{"compound": "TaWReAsP2", "space_group": "Cm", "method": "DFT-LDA", "density of states within about 0.4 eV of the Fermi level [states/eV per atom]": 0.499}
{"compound": "CrMoN2", "space_group": "P-3m1", "system": "-1% biaxial strain in the (0001) plane", "method": "GGA-PBEsol", "lattice constant a [Å]": 2.738, "lattice constant c [Å]": 5.382, "density [g/cm³]": 8.360, "mean distance to the nearest neighbour [Å]": 2.045, "shortest distance from Mo to its first shell of neighbours [Å]": 2.143, "longest distance from Mo to its first shell of neighbours [Å]": 2.143}
{"compound": "Ge5SnN8", "space_group": "Pm", "method": "PET-MAD-S 1.6 (machine-learned potential)", "volume [Å³ per atom]": 13.0}
{"compound": "Sc2InN3", "space_group": "Immm", "system": "-3.6% uniaxial strain along [100], other dimensions held", "method": "GGA-PBE", "remark": "without LO-TO splitting", "top optical phonon [cm⁻¹]": 570}
{"compound": "Ca2ZnN2", "space_group": "I4/mmm", "method": "PET-MAD-S 1.6 (machine-learned potential)", "volume [Å³ per atom]": 15.9, "observed": "volume 16.26 Å³/atom (diffraction)"}
{"compound": "MgHg2PbS4", "space_group": "P3m1", "method": "PBE+D3", "remark": "doubtful: it includes the strain energy of another functional's geometry", "energy of formation [eV per atom]": -0.75}
{"compound": "Li2AgCl3", "space_group": "C2/m", "method": "GGA-PBE", "energy of formation [eV per atom]": -1.36}
{"compound": "CsKF2", "space_group": "P4/mmm", "method": "PET-MAD-S 1.6 (machine-learned potential)", "remark": "without LO-TO splitting", "top optical phonon [cm⁻¹]": 214}
{"compound": "BaSrTi2O6", "space_group": "P4/mmm", "system": "uniaxial [100] strain of -1.2%", "method": "GGA-PBEsol", "energy relative to the unstrained cell [meV/atom]": 1.642, "uniaxial stress, positive in tension [GPa]": -3.598}
{"compound": "PbGe", "space_group": "F-43m", "method": "TPSS", "density of states within about 0.2 eV of the Fermi level [states/eV per atom]": 0.182, "mean Fermi velocity [10⁵ m/s]": 8.158}
{"compound": "IrCo4Ni2", "space_group": "Cm", "method": "PET-OMat-S (machine-learned potential)", "shear modulus (Hill average) [GPa]": 99.41, "Young's modulus (Hill average) [GPa]": 252.3, "Poisson's ratio (Hill average)": 0.269, "longitudinal speed of sound in a polycrystal [km/s]": 5.278, "transverse speed of sound in a polycrystal [km/s]": 2.968, "elastic Debye temperature [K]": 436.0}
{"compound": "tetragonal Ruddlesden-Popper Sr3Hf2O7", "system": "(001) in-plane biaxial strain of +1.6%", "method": "GGA-PBE", "volume [Å³ per atom]": 15.4}
{"compound": "LiInO2", "space_group": "I41/amd", "method": "SCAN", "hole mass (harmonic mean over directions) [m_e]": 0.946}
{"compound": "In2Sc5AlN8", "space_group": "P3m1", "system": "in the In2Ga5AlN8 lattice", "method": "GGA-PBE", "mean distance to the nearest neighbour [Å]": 1.992, "mean distance from the Sc site to its 4 nearest neighbours [Å]": 2.016}
{"compound": "SrPbTi2O6", "space_group": "P4/mmm", "system": "(001) in-plane biaxial strain of +2.25%", "method": "PET-MAD-S 1.6 (machine-learned potential)", "lowest optical phonon at the zone centre (negative if imaginary) [cm⁻¹]": -226.0}
{"compound": "Mg2AuAg", "space_group": "Fm-3m", "method": "GGA-PBE", "volume [Å³ per atom]": 18.4}
{"compound": "Si3C2Sn", "space_group": "P3m1", "method": "rev-vdW-DF2", "remark": "doubtful: the k-mesh, or the interpolation on it, may be too coarse", "density of states within about 0.2 eV of the Fermi level [states/eV per atom]": 0.327}
{"compound": "D022 TaAl3", "space_group": "I4/mmm", "method": "rSCAN", "density of states within about 0.2 eV of the Fermi level [states/eV per atom]": 0.126}
{"compound": "8H-SiC", "system": "uniaxial [11-20] strain of +1.5%", "method": "MACE-MPA-0+D3(BJ) (machine-learned potential)", "energy relative to the unstrained cell [meV/atom]": 2.903, "uniaxial stress, positive in tension [GPa]": 5.977}
{"compound": "PbSiSb2", "space_group": "R3m", "method": "revTPSS", "remark": "doubtful: it includes the strain energy of another functional's geometry", "energy of formation [eV per atom]": 0.37}
{"compound": "LaMnRuSi2", "space_group": "I-4m2", "system": "uniaxial [100] strain of -1.5%", "method": "r2SCAN meta-GGA", "theoretical band gap [eV]": 0.00}
{"compound": "Y3ScIn2N6", "space_group": "Pmmm", "system": "+1% biaxial strain in the (001) plane", "method": "HSE06 hybrid DFT", "theoretical band gap [eV]": 1.31}
{"compound": "RuMoN2", "space_group": "P-3m1", "method": "revPBE", "remark": "without LO-TO splitting", "top optical phonon [cm⁻¹]": 513}
{"compound": "Pb2SnS4", "space_group": "Ama2", "method": "GGA-PBE", "volume [Å³ per atom]": 27.7}